When TiNbCSi (R3m) (at 6 GPa) is calculated with SevenNet-0 (machine-learned potential), the mean atomic volume is 13.1 Å3/atom.
When trigonal zirconium(IV) selenide (P-3m1, trigonal) is calculated with DFT-LDA, the mean atomic volume is 23.6 Å3/atom.
We ran PBE+D3(BJ) on orthorhombic ScB7N8 (Amm2, orthorhombic) and found that its mean atomic volume is 9.6 Å3/atom.
As measured, unstrained SrTiO3 (Pm-3m) has a volume of 11.91 Å³/atom (diffraction). We ran PET-OMat-S (machine-learned potential) on cubic strontium titanium trioxide (-1.5% [001] uniaxial strain) and found that its mean atomic volume is 12.2 Å3/atom.
We ran DFT (PBEsol) on TlSbPBr (R3m) (+1.6% biaxial strain in the (0001) plane) and found that its mean atomic volume is 27.7 Å3/atom.
When tetragonal Ag4SrSe2I2 (P4/mmm, tetragonal) is calculated with PET-OMat-S (machine-learned potential), the mean atomic volume is 31.4 Å3/atom.
When SnSe (Fm-3m) is measured, the volume is 27.27 Å³/atom (diffraction). We ran RPBE on rock-salt SnSe (Fm-3m) and found that its mean atomic volume is 28.8 Å3/atom.
We ran DFT (PBE) on TaGe (I-4m2) and found that its mean atomic volume is 18.2 Å3/atom.
When hexagonal LaZn3Si2 (P6/mmm, hexagonal) is calculated with PBE+rVV10L, the mean atomic volume is 18.3 Å3/atom.
When InTe (Fm-3m) is measured, the volume is 29.22 Å³/atom (diffraction). We ran SevenNet-l3i5 (machine-learned potential) on tetragonal indium(II) telluride (I4/mcm, tetragonal) and found that its mean atomic volume is 33.9 Å3/atom.
When unstrained PtSi (Pnma) is measured, the volume is 14.79 Å³/atom (diffraction). We ran PET-OMat-S (machine-learned potential) on orthorhombic PtSi (Pnma) (+2% uniaxial strain along [001]) and found that its mean atomic volume is 15.4 Å3/atom.
Experiment gives PbHfO3 (Pbam) a volume of 14.12 Å³/atom (diffraction). We ran DFT-LDA on cubic lead hafnium oxide (Pmmm initial structure) and found that its mean atomic volume is 13.6 Å3/atom.
As measured, SnO2 (P42/mnm) has a volume of 11.92 Å³/atom (diffraction). When rutile tin(IV) oxide (P42/mnm, tetragonal) is calculated with DFT (PBE), the mean atomic volume is 12.6 Å3/atom.
When trigonal Ga3PAs2 (P3m1, trigonal) is calculated with DFT (PBE), the mean atomic volume is 22.7 Å3/atom.
We ran DFT (r2SCAN) on orthorhombic VWC2 (Pmm2, orthorhombic) ((001)-plane biaxial strain: -3%) and found that its mean atomic volume is 9.5 Å3/atom.
We ran EAM (force field) on tetragonal Ti3W2Al11 (P4mm, tetragonal) and found that its mean atomic volume is 16.9 Å3/atom.
When orthorhombic Fe4Ni (Fmmm, orthorhombic) ((001)-plane biaxial strain: -1%) is calculated with PET-OMat-S (machine-learned potential), the mean atomic volume is 11.3 Å3/atom.
We ran DFT (PBEsol) on Rb2Sn2O5 (P4/mmm) (+2.4% uniaxial strain along [100]) and found that its mean atomic volume is 16.3 Å3/atom.
When orthorhombic AgAuO (Cmme, orthorhombic) is calculated with DFT (PBEsol), the mean atomic volume is 17.1 Å3/atom.
We ran PET-OMat-S+D3(BJ) (machine-learned potential) on rhombohedral Zn2NCl (R3m, rhombohedral) and found that its mean atomic volume is 16.6 Å3/atom.
We ran MACE-MPA-0 (machine-learned potential) on tetragonal ordered Ba0.5Ca0.5HfO3 (P4mm, tetragonal) and found that its mean atomic volume is 14.5 Å3/atom.
When In6PAs4Sb (P3m1) (-1.2% uniaxial strain along [0001]) is calculated with DFT (PBE), the mean atomic volume is 29.9 Å3/atom.
We ran r²SCAN+D3(BJ) on Mo3ReS5Se3 (P3m1) and found that its mean atomic volume is 18.7 Å3/atom.
When triclinic Sr5Sb3O12 (P-1, triclinic) is calculated with MACE-MPA-0 (machine-learned potential), the mean atomic volume is 14.8 Å3/atom.
When monoclinic ordered SnSe0.75S1.25 (Cm, monoclinic) is calculated with r²SCAN+rVV10, the mean atomic volume is 24.4 Å3/atom.
When tetragonal Fe3PtNi4 (P4/mmm, tetragonal) (-0.5% [001] uniaxial strain) is calculated with DFT (PBEsol), the mean atomic volume is 11.4 Å3/atom.
When tetragonal ordered Ge0.5Si2.5N4 (I-4, tetragonal) is calculated with PW91, the mean atomic volume is 10.2 Å3/atom.
When cubic TiNbCo4 (F-43m, cubic) ((110)-plane biaxial strain: +3%) is calculated with DFT (PBEsol), the mean atomic volume is 12.4 Å3/atom.
As measured, MoN (P63mc) has a volume of 10.01 Å³/atom (diffraction). When NiAs-type molybdenum mononitride (P63/mmc, hexagonal) is calculated with DFT (PBE), the mean atomic volume is 10.0 Å3/atom.
We ran PET-MAD-S 1.6 (machine-learned potential) on cubic CsRbNaScF6 (F-43m, cubic) and found that its mean atomic volume is 16.5 Å3/atom.
When orthorhombic CoAgCu2 (Pmm2, orthorhombic) (-0.8% [001] uniaxial strain) is calculated with AM05, the mean atomic volume is 12.5 Å3/atom.
When SiC (P63mc) is measured, the volume is 10.34 Å³/atom (diffraction). When 2H-carborundum (P63mc, hexagonal) (wurtzite starting geometry) is calculated with r²SCAN+D3(BJ), the mean atomic volume is 10.2 Å3/atom.